{"formula": "H12CuSnN2O6", "sg": "P-1, #2", "case": "+1.5% biaxial strain in the (100) plane", "xc": "rev-vdW-DF2", "remark": "doubtful", "mean electron effective mass [electron masses]": 3.38}
{"formula": "RbBr", "sg": "Fm-3m", "case": "on the lattice of RbI", "xc": "RPBE", "hole mass (harmonic mean over directions) [m_e]": 2.645}
{"formula": "In3PAsSb", "sg": "Cm, #8", "case": "+2.4% biaxial strain in the (100) plane", "xc": "rSCAN", "remark": "doubtful: so small a gap may close between the k-points", "theoretical band gap [eV]": 0.04}
{"formula": "Sb16Te3", "sg": "R-3m", "case": "+3% biaxial strain in the (0001) plane, other dimensions held", "xc": "PBE+D3(BJ)", "density of states within about 0.4 eV of the Fermi level [states/eV per atom]": 0.203, "energy relative to the unstrained cell [meV/atom]": 19.24, "mean in-plane stress, positive in tension [GPa]": 3.231}
{"formula": "Hf3Zr2N5", "sg": "R-3m", "xc": "LDA", "lattice constant a [Å]": 3.173, "lattice constant c [Å]": 38.94, "density [g/cm³]": 11.56, "mean distance to the nearest neighbour [Å]": 2.228}
{"formula": "NaLiNb2O6", "sg": "R3, #146", "case": "at 3 GPa", "xc": "r2SCAN", "theoretical band gap [eV]": 3.58}
{"formula": "ordered Hf0.25Ti0.75O2", "sg": "C222, #21", "case": "+0.75% uniaxial strain along [100]", "xc": "HSE06", "theoretical smallest direct gap [eV]": 3.746}
{"formula": "Sc4YN5", "sg": "I4/mmm, #139", "case": "+1% uniaxial strain along [001], other dimensions held", "xc": "PET-OMat-S (machine-learned potential)", "energy relative to the unstrained cell [meV/atom]": 1.293, "uniaxial stress, positive in tension [GPa]": 3.348}
{"formula": "ZrSiC2", "sg": "P63mc, #186", "case": "+1% biaxial strain in the (0001) plane", "xc": "PBEsol", "remark": "doubtful", "mean electronic relative permittivity": 14.22, "long-wavelength refractive index (mean over directions)": 3.771}
{"formula": "ordered Ga0.5Al0.5N", "sg": "P3m1, #156", "case": "+2.25% biaxial strain in the (0001) plane", "xc": "GLLB-SC", "theoretical smallest direct gap [eV]": 3.886}
{"formula": "TaW4", "sg": "C2/m", "case": "+2.4% biaxial strain in the (001) plane", "xc": "EAM (force field)", "energy relative to the unstrained cell [meV/atom]": 28.62, "mean in-plane stress, positive in tension [GPa]": 11.50}
{"formula": "Hf2Pt2Se3S5", "case": "two-dimensional structure", "xc": "PBE", "electron affinity [eV]": 4.72}
{"formula": "HfVO4", "sg": "P-4m2, #115", "xc": "PBEsol", "largest spin moment on one atom [μB]": 1.038}
{"formula": "CsCl-type CoFe", "xc": "r2SCAN", "net magnetic moment [μB per atom]": 2.37, "measured": "saturation moment per atom = 2.42 μB (magnetization)"}
{"formula": "bridgmanite (magnesium metasilicate)", "sg": "Pnma, #62", "case": "at 2.5 GPa", "xc": "r2SCAN", "theoretical band gap [eV]": 7.04, "measured": "MgSiO3 (enstatite, Pbca) at ambient pressure: band gap = 8.8 eV (300 K, normal-incidence specular reflectance)"}
{"formula": "ordered Si0.5Ge0.5", "sg": "C2/m, #12", "case": "+0.75% biaxial strain in the (100) plane", "xc": "Tersoff (force field)", "volume [Å³ per atom]": 21.5}
{"formula": "InS (indium monosulfide)", "sg": "Fm-3m, #225", "xc": "r2SCAN", "bulk modulus [GPa]": 66}
{"formula": "Cs2Ge2Cl3Br3", "sg": "P4mm", "case": "on the lattice of Cs2Sn2Cl3Br3", "xc": "HSE06@PBE", "theoretical band gap [eV]": 1.73}
{"formula": "Pr3InO", "sg": "Pm-3m", "xc": "MACE-MPA-0 (machine-learned potential)", "shear modulus (Hill average) [GPa]": 44.32, "Young's modulus (Hill average) [GPa]": 112.3, "elastic constant C11 [GPa]": 139.2, "elastic constant C12 [GPa]": 50.65, "elastic constant C44 [GPa]": 44.34, "Poisson's ratio (Hill average)": 0.267}
{"formula": "ordered WS1.25Se0.75", "sg": "P3m1, #156", "case": "-3% biaxial strain in the (0001) plane, other dimensions held", "xc": "PBE+D3(BJ)", "mean distance to the nearest neighbour [Å]": 2.422, "shortest distance from Se to its first shell of neighbours [Å]": 2.511, "longest distance from Se to its first shell of neighbours [Å]": 2.512}
{"formula": "CoNiIn2", "sg": "P4/mmm, #123", "xc": "PBEsol", "density of states within about 0.2 eV of the Fermi level [states/eV per atom]": 0.507, "mean Fermi velocity [10⁵ m/s]": 5.016, "spin polarisation near the Fermi level [%]": -2.75, "shear modulus (Hill average) [GPa]": 54.45, "Young's modulus (Hill average) [GPa]": 144.9, "elastic constant C11 [GPa]": 180.3}
{"formula": "InAl2N3", "sg": "P3m1, #156", "xc": "PBE", "density [g/cm³]": 4.721, "mean distance to the nearest neighbour [Å]": 1.935, "lattice constant a [Å]": 3.254, "lattice constant c [Å]": 8.083, "mean distance from the In site to its 4 nearest neighbours [Å]": 2.123}
{"formula": "Cd2SbVO6", "sg": "Cmc21, #36", "xc": "PBE+U", "net magnetic moment [μB per atom]": 0.00}
{"formula": "GeCO4", "sg": "F-43m, #216", "xc": "PBE", "remark": "without LO-TO splitting", "highest zone-center phonon frequency [cm⁻¹]": 1232}